## OsNiBa₂O₆ (#225)
r2SCAN+U results
density ρ: 7.88 g/cm³
density of states at the Fermi energy: 0.60 per eV per atom

## MoMn₂N₃ (#63)
DFT-PBE results
density ρ: 7.18 g/cm³
decomposition energy ΔE_d (compound minus competing phases): 2 meV atom⁻¹
energy of cohesion: 5.32 eV per atom
density of states at the Fermi energy: 0.39 per eV per atom

## NbNS (#156)
DFT-HSE06 results
calculated band gap: 1.48 eV

## Hf₂BiCsO₆ (#26)
DFT-HSE06 results
calculated E_g (direct): 5.63 eV

## K3Mn2O8 (R-3m)
PBEsol+DMFT at 600 K, paramagnetic results
DFT+DMFT mass enhancement factor: 1.3
DMFT electronic specific heat coefficient per formula unit: 45.4 mJ/(mol K²)
largest instantaneous local magnetic moment along one axis from DMFT: 1.81 Bohr magnetons
largest long-time local moment (z component, paramagnetic DMFT): 0.5 Bohr magnetons
PM-state E_gap (DMFT): 0.0 eV

## BC₂N (#160)
DFT-PBE results
compression modulus: 390 GPa
observed: BC2N (cubic): bulk modulus = 282 GPa (298 K, extrapolated to zero pressure, X-ray diffraction compression)

## Hg₄CsCl₅ (#107)
r2SCAN+rVV10 results
V/N: 31.0 Å3/atom

## CdNiF4 (P-421m)
r2SCAN+U results
highest magnetic moment on any atom: 1.76 Bohr magnetons
net magnetization: 0.00 T
ferromagnetic stabilization energy relative to the lowest competing magnetic order: -17.1 meV per magnetic atom

## PbDy₃C (#221)
r2SCAN+rVV10 results
density ρ: 10.13 g/cm³
density of states at the Fermi energy: 0.41 per eV per atom

## SrMo6S8 (R-3)
DFT-r2SCAN results
V/N: 19.4 Å3/atom
observed: volume = 18.84 Å³/atom (diffraction)

## RbPH₂ (#11)
DFT-r2SCAN results
density ρ: 2.14 g/cm³
decomposition energy ΔE_d (compound minus competing phases): -50 meV atom⁻¹
energy of cohesion: 2.56 eV per atom

## Cu₂Ge₂Te₃ (#166)
DFT-r2SCAN results
magnetization M: 0.00 Bohr magnetons per atom

## ZrMn4P2 (P42/mnm)
DFT-r2SCAN results
density ρ: 6.71 g/cm³
decomposition energy ΔE_d (compound minus competing phases): 39 meV atom⁻¹
energy of cohesion: 4.31 eV per atom
density of states at the Fermi energy: 0.67 per eV per atom

## 2H-MoSe₂ (#194)
r2SCAN+D4 results
density ρ: 6.68 g/cm³
decomposition energy ΔE_d (compound minus competing phases): -238 meV atom⁻¹
observed: density = 6.9 g/cm³ (2H)

## GaCoMn₈ (#7)
DFT-r2SCAN results
formation energy per atom: -0.09 eV per atom

## SrNi2 (Fd-3m)
DFT-r2SCAN results
highest magnetic moment on any atom: 0.16 Bohr magnetons
net magnetization: 0.06 T
unsigned degree of spin polarisation at E_F: 10 %
ferromagnetic stabilization energy relative to the lowest competing magnetic order: 1 meV per magnetic atom